Calculated properties

[r2SCAN] CsAgF5 [P21]: cell volume per atom = 18.3 A^3/atom
[PBE] BaNdV2O6 (barium neodymium vanadium oxide) [Fm-3m, no. 225]: ρ = 6.63 g/cm3, ΔE vs. competing phases = 84 meV per atom, density of states at the Fermi level = 0.38 per eV per atom
[HSE06] TlHgF3 (thallium mercury fluoride) [Cmcm, no. 63]: theoretical minimum direct band gap = 3.03 eV
[PBEsol] Pd4Ca2GeSb [Pmn2_1, no. 31]: formation enthalpy = -0.79 eV per atom
[r2SCAN] Mg-Ni-Sn compound MgNiSn [F-43m, no. 216]: formation enthalpy = -0.25 eV per atom
[r2SCAN] KYMo2O8 (potassium yttrium molybdenum oxide) [P422, no. 89]: cell volume per atom = 13.5 A^3/atom
[vdW-DF-cx] TlSbP2Se6 [R3, no. 146]: theoretical energy gap = 0.78 eV; vs lab value: TlSbP2Se6 (P21): band gap 1.68 eV (powder, diffuse reflectance)
[HSEsol] CaLu2Se4 (calcium lutetium selenide) [C2/m, no. 12]: theoretical minimum direct band gap = 2.59 eV, ρ = 6.20 g/cm3, ΔE vs. competing phases = -7 meV per atom; vs lab value: CaLu2Se4 (rhombohedral): density 6.1 g/cm³ (X-ray)
[HSE06+D3] NbLi4S2Cl3 [P-6m2, no. 187]: theoretical minimum direct band gap = 1.87 eV, ρ = 3.25 g/cm3, ΔE vs. competing phases = 28 meV per atom
[PBE] Ag2Be3S4 (silver beryllium sulfide) [P-4m2, no. 115]: formation enthalpy = -0.60 eV per atom
[r2SCAN] Cs-Pb-Sn compound Cs4Pb2Sn3 [P2_1, no. 4]: ρ = 4.89 g/cm3, ΔE vs. competing phases = 52 meV per atom, cohesive energy Ec = 2.36 eV per atom
[r2SCAN] Ta-W-Sn compound Ta5W4Sn [R-3m, no. 166]: magnetic moment = 0.00 μB per atom
[r2SCAN] BaTiS3 [P63mc]: electronic contribution to the dielectric constant from r2SCAN = 9.73
[HSE06] Li3BaCuSe3 [Cmme]: theoretical energy gap = 1.93 eV
[r²SCAN+rVV10] ThI3Cl [P4_1, no. 76]: magnetic moment = 0.00 μB per atom
[PBE] GaCs3ICl5 [F-43m, no. 216]: formation enthalpy = -1.61 eV per atom
[HSE06] LiBeN (lithium beryllium nitride) [I-4m2, no. 119]: theoretical minimum direct band gap = 1.89 eV
[r²SCAN+rVV10] RbCu2I3 (rubidium copper iodide) [Pnma, no. 62]: magnetic moment = 0.00 μB per atom
[HSEsol] Cs2PbBr6 (cesium lead bromide) [Fm-3m, no. 225]: cell volume per atom = 36.0 A^3/atom
[r²SCAN+U+rVV10] Cs2MnBr5 (cesium manganese bromide) [P4/mmm, no. 123]: formation enthalpy = -1.52 eV per atom
[G₀W₀@r²SCAN, before the exciton] Li6ZrWO8 (lithium zirconium tungsten oxide) [P2, no. 3]: theoretical fundamental gap from G0W0 without electron–hole interaction = 5.75 eV
[PBE] Pt-Be compound PtBe2 [I4/mmm, no. 139]: formation enthalpy = -0.51 eV per atom
[r2SCAN] Ca-Ni-Sn compound CaNi2Sn [R-3m, no. 166]: ρ = 6.56 g/cm3, ΔE vs. competing phases = 91 meV per atom, cohesive energy Ec = 3.95 eV per atom, density of states at the Fermi level = 0.41 per eV per atom
[HSE06] Ra3Er4O9 (radium erbium oxide) [R-3, no. 148] (remark: 4f levels left out): theoretical energy gap = 4.67 eV
[HSE06+D3] SO3I2Cl [P-1, no. 2]: cell volume per atom = 23.0 A^3/atom
[r2SCAN] Na3CaMnO5 [P1]: maximum on-site magnetic moment = 1.67 μB, net magnetization = 0.00 T, FM stabilisation energy against the most favourable competing order = -1.8 meV per magnetic atom
[r2SCAN] W-Mn-Fe compound W2MnFe [P4/mmm, no. 123]: maximum on-site magnetic moment = 2.42 μB, net magnetization = 0.74 T, absolute value of the spin polarization at EF = 52 %, FM stabilisation energy against the most favourable competing order = 8.6 meV per magnetic atom
[r²SCAN+U] Cr5O12 [R32]: formation enthalpy = -1.77 eV per atom; vs lab value: Cr5O12 (Pbcn): formation enthalpy -2935.1 kJ/mol (298 K)
[r2SCAN] SrCaGe (strontium calcium germanide) [Pnma, no. 62], temperature: 900, doping: 20: dual-sign Seebeck coefficient at 900 K = 0 μV/K
[derived from G₀W₀@HSE06] CsKZnTe2 (cesium potassium zinc telluride) [I4mm, no. 107], start: HSE06: Eg(G0W0) − Eg(HSE06) = 1.17 eV
[r²SCAN+rVV10] Be4BP [I4_1/amd, no. 141]: cell volume per atom = 9.6 A^3/atom
[HSE06] BaNiAs2 [Pmma]: theoretical energy gap = 0.58 eV